First-principles data

compound	symmetry	case	functional	remark	result	experimental value
Ta3N5	Cmcm	-	DFT (PBEsol)	-	lattice constant a 3.881 Å; b lattice parameter 10.21 Å; unit cell dimension c 10.24 Å; crystallographic density D_x 10.03 g/cm³; mean nearest-neighbour (NN) spacing 1.994 Å; minimum distance between any two atoms 1.949 Å	a = 3.886, b = 10.212, c = 10.262 Å (diffraction, on the paper's own axes), density 9.85 g/cm³
TaWN2	P3m1	(11-20) surface, 4.5 Å film	DFT (PBE)	doubtful: the cells may differ in a second way, such as a distortion that only some of them made, so their differences needn't come from the stated change	density of states within about 0.2 eV of the Fermi energy 0.341 states/eV per atom	-